First-principles data

revPBE run on HfSeTe in P-6m2, on the lattice of MoSeTe finished: electronic density of states near the Fermi level (within about 0.2 eV) = 0.706 states/eV per atom
DFT-PBE run on CrMnPSb in P3m1, No. 156 finished: total magnetic moment per atom = 1.24 μB/atom
MACE-MPA-0 (machine-learned potential) run on LiO6SbZr2 in C2/m, No. 12 finished: lowest optical-branch frequency at the BZ center (negative for an imaginary mode) = -111.3 cm-1
DFT-PBEsol run on hcp Cd in P63/mmc, No. 194, under uniaxial strain of +1.5% in the [11-20] direction finished: volume = 20.9 Å³ per atom; vs observed: unstrained Cd (P63/mmc): volume = 21.59 Å³/atom (diffraction)
AM05 run on InO7ScSi2 in C2/c, No. 15 finished: electron effective mass = 0.47 m_0
PBE+D3(BJ) run on InTe in P63/mmc, No. 194, -2.4% (0001) biaxial strain finished: unit-cell parameter a = 4.209 Å, c = 17.77 Å, crystallographic density Dx = 5.906 g/cm3, ⟨dNN⟩ = 2.807 Å, shortest Te–neighbor distance in the first coordination shell = 2.837 Å, distance from tellurium to the furthest atom in its first coordination sphere = 2.837 Å; vs observed: unstrained InTe (tetragonal, I4/mcm): density = 6.29 g/cm³
MS2 run on CeLaFe2Ge2 in P4mm, on the lattice of CeLaFe2Si2 (remark: doubtful) finished: electronic density of states near the Fermi level (within about 0.2 eV) = 0.718 states/eV per atom
MACE-MPA-0 (machine-learned potential) run on MgPtAgGa in F-43m finished: volume = 16.5 Å³ per atom
Stillinger-Weber (force field) run on ZnHgS2 in P-4m2, +1.5% uniaxial strain along [100], other dimensions held finished: lowest optical-branch frequency at the BZ center (negative for an imaginary mode) = 89.37 cm-1
LDA+U run on Cl2Mn in P-3m1, No. 164 (remark: not the ground state) finished: maximum local spin moment = 4.561 μ_B
PET-OMat-S (machine-learned potential) run on AgPd3Sn in R3m, No. 160 (remark: without LO-TO splitting) finished: highest optical phonon frequency at Γ = 192 cm-1
DFT (LDA) run on N2Rb in I4/mmm, No. 139, (100)-plane biaxial strain: +1.5%, cell clamped out of plane finished: lowest optical-branch frequency at the BZ center (negative for an imaginary mode) = 186.4 cm-1
PET-OMat-S (machine-learned potential) run on Co2P in Fm-3m, on the lattice of Ir2P finished: G_VRH = 40.73 GPa, E_VRH = 97.81 GPa, elastic stiffness constant C11 = 164.4 GPa, elastic stiffness constant C12 = -0.45 GPa, elastic stiffness constant C44 = 24.34 GPa, νH = 0.201
DFT-PBE run on CoCu5Ni4 in P-6m2, No. 187, -1.5% (0001) biaxial strain (remark: doubtful) finished: volume = 11.1 Å³ per atom
MACE-MPA-0 (machine-learned potential) run on Ag7NaO4 in R-3m, No. 166 finished: volume = 19.1 Å³ per atom
PET-OMat-S (machine-learned potential) run on Ni3SeO6 in R3 finished: lowest optical-branch frequency at the BZ center (negative for an imaginary mode) = 162.1 cm-1
DFT-PBEsol run on C6Si5Sn in Cm, No. 8, -3.6% (001) biaxial strain finished: electron effective mass = 0.36 m_0
MACE-MPA-0 (machine-learned potential) run on GeIn2O7Si in Cm, No. 8 (remark: without LO-TO splitting) finished: highest optical phonon frequency at Γ = 1009 cm-1
HSE06@PBE run on BeF2 in Fm-3m, No. 225 finished: calculated direct band gap = 9.496 eV
DFT-HSE06 run on Hf2N2O in P-3m1 finished: calculated energy gap = 2.83 eV
CHGNet 0.3.0 (machine-learned potential) run on InGa3O6 in Cm, -2.4% biaxial strain in the (100) plane finished: volume = 11.8 Å³ per atom
DFT-PBE run on FePt3 in P4/mmm, No. 123 finished: total magnetic moment per atom = 0.00 μB/atom; vs observed: FePt3 (disordered fcc, Fm-3m): saturation moment per atom = 1 μB (disordered by cold working, low temperature)
DFT-PBE run on Pt3Sn2Zn3 in Pm, No. 6, under uniaxial strain of +0.8% in the [010] direction finished: distance from tin to the furthest atom in its first coordination sphere = 3.062 Å, ⟨ε⊥⟩ = -0.370 %
rSCAN run on Co6TaW in P-6m2, No. 187, -0.75% (0001) biaxial strain finished: electronic density of states near the Fermi level (within about 0.2 eV) = 0.867 states/eV per atom
DFT-PBEsol run on InGaN2 in P3m1, -0.75% uniaxial strain along [1-100] finished: volume = 13.4 Å³ per atom
rev-vdW-DF2 run on NbO6Pb2Ti in Pmm2, No. 25 finished: formation energy = -2.39 eV atom⁻¹
GW (G0W0 from PBE) run on C2HfSi in P63mc, No. 186 finished: calculated energy gap = 1.41 eV
DFT (LDA) run on Ge4SSe2Te in Pm, No. 6, -2% (001) biaxial strain (remark: doubtful: the gap is so narrow that the bands may be inverted) finished: reciprocal of the direction-averaged inverse hole effective mass = 0.392 m_0
r2SCAN+rVV10 run on MoSe8TaTi2 in Pmm2, No. 25, -2.4% (010) biaxial strain finished: electronic density of states near the Fermi level (within about 0.4 eV) = 0.431 states/eV per atom
DFT-r2SCAN run on LaPd2Ge2 in I4/mmm, +3% uniaxial strain along [100], other dimensions held finished: electronic density of states near the Fermi level (within about 0.2 eV) = 0.520 states/eV per atom, E_strained − E_unstrained = 8.562 meV atom⁻¹, σ_uniaxial (tensile > 0) = 4.784 GPa
WC run on F6HfLi2 in P-31m, No. 162 (remark: doubtful) finished: electron effective mass = 4.01 m_0
PET-OMAD-S (machine-learned potential) run on Hf2Mo3N6W in P3m1, No. 156, under uniaxial strain of -1.6% in the [0001] direction finished: volume = 10.4 Å³ per atom